Simulation summary

PBE predicts that a two-dimensional crystal of MoSe$_2$ (+1% in-plane uniaxial strain perpendicular to the shortest lattice vector) (remark: without LO-TO splitting) has a highest zone-center phonon frequency of 341 cm⁻¹.

As measured, BN (F-43m) has a highest zone-centre phonon of 1056 cm⁻¹ (zinc blende (cubic), Raman scattering). PBE gives cubic BN in F$\bar{4}$3m, No. 216 (remark: without LO-TO splitting) a highest zone-center phonon frequency of 1028 cm⁻¹.